[HSE06] ZnP2O6 in C2/c: V/N = 12.1 Å³ per atom; vs experimental value: ZnP2O6 (Cc): volume = 13.17 Å³/atom (293 K, diffraction)
[r²SCAN] Cs4Co2W2N7 in P-1: V/N = 22.1 Å³ per atom